DFT results

PbFCl-type FIPb, 2D sheet, 1-layer slab; GLLB-SC; calculated lowest direct bandgap 4.689 eV
GeMgP$_{2}$(110) (I$\bar{4}$2d), slab thickness = 4.1 Å; SCAN; calculated lowest direct bandgap 1.611 eV [measured: bulk GeMgP2 (sphalerite, F-43m): band gap 2.0 eV]
rutile TiO2 (P42/mnm), (001) surface, 4.4 Å film; HSEsol; calculated lowest direct bandgap 2.916 eV [measured: bulk TiO2 (rutile, P42/mnm): smallest direct gap 3.2 eV]
WSTe (P-3m1); GGA-PBE; calculated lowest direct bandgap 1.512 eV
zinc-blende GeSi(110), slab thickness 15.9 Å, H-passivated; HSE06@PBE; calculated lowest direct bandgap 1.516 eV
Ca$_{2}$FN (R$\bar{3}$m); HSE06@PBE; calculated lowest direct bandgap 2.990 eV
O$_{4}$TiZr(100) (P2$_{1}$), slab thickness = 9.9 Å; revTPSS; calculated lowest direct bandgap 2.697 eV [measured: bulk O4TiZr (alloy, Pbcn): band gap 3.65 eV (diffuse reflectance at room temperature)]
1T-HfS$_{2}$ (P$\bar{3}$m1), 2D sheet, 4-layer stack; HSE06; calculated lowest direct bandgap 2.763 eV
AlN(110) (Fm$\bar{3}$m), slab thickness = 11.5 Å; PBE0@PBE; calculated lowest direct bandgap 3.119 eV [measured: AlN (F-43m): smallest direct gap 5.93 eV (film, spectroscopic ellipsometry)]
gamma-Y2Si2O7 (P21/c), (010) surface, 10.8 Å film; r²SCAN; calculated lowest direct bandgap 4.767 eV
zinc-blende HgSe(110), slab thickness = 8.8 Å; HSE06; calculated lowest direct bandgap 1.279 eV [measured: bulk HgSe (F-43m): band gap 0.0 eV (zero-gap material)]
BeO (P42/mnm), (001) surface, 9.4 Å film; HSEsol; calculated lowest direct bandgap 6.995 eV [measured: bulk BeO (wurtzite, P63mc): band gap 10.6 eV]
WSeTe (P63mc); HSE06; calculated lowest direct bandgap 1.920 eV
GaN$_{3}$Sc$_{2}$(010) (Immm), slab thickness = 8.9 Å; revPBE; calculated lowest direct bandgap 1.001 eV
Zn2SeTe (R3m), (11-20) surface, 4.1 Å film; HSE06; calculated lowest direct bandgap 3.343 eV [measured: bulk ZnSe0.5Te0.5 (alloy, F-43m): band gap 2.12 eV]
HfO$_{4}$Zr (Cmmm); HSE06; calculated lowest direct bandgap 5.290 eV
MoSSe (P$\bar{3}$m1), 2D sheet, 4-layer stack; LDA+SOC; calculated lowest direct bandgap 1.539 eV
GaP(110), slab thickness = 5.8 Å; PBEsol+D3(BJ); calculated lowest direct bandgap 0.840 eV [measured: bulk GaP (zincblende, F-43m): smallest direct gap 2.89 eV (0 K)]
Mo$_{4}$S$_{3}$Se$_{5}$ (Cm); HSE06@PBE; calculated lowest direct bandgap 1.857 eV
hexagonal diamond (C), (10$\bar{1}$1) surface, slab thickness 8.7 Å, H-passivated; HSE06@PBE; calculated lowest direct bandgap 3.152 eV [measured: bulk C (Fd-3m): smallest direct gap 7.3 eV (ultraviolet reflectance with Kramers-Kronig analysis)]
HfSnS4 (P2/m), sheet, 2 layers; HSE06; calculated lowest direct bandgap 1.797 eV
SSbScTe$_{2}$ (R3m), 2D sheet, 1-layer slab; optB88-vdW; calculated lowest direct bandgap 0.772 eV
BiScSe$_{2}$Te (R3m), 2D sheet, 1-layer slab; LDA; calculated lowest direct bandgap 0.666 eV
AsGaInP(010) (Cm), slab thickness = 8.1 Å; HSE06@PBE; calculated lowest direct bandgap 1.957 eV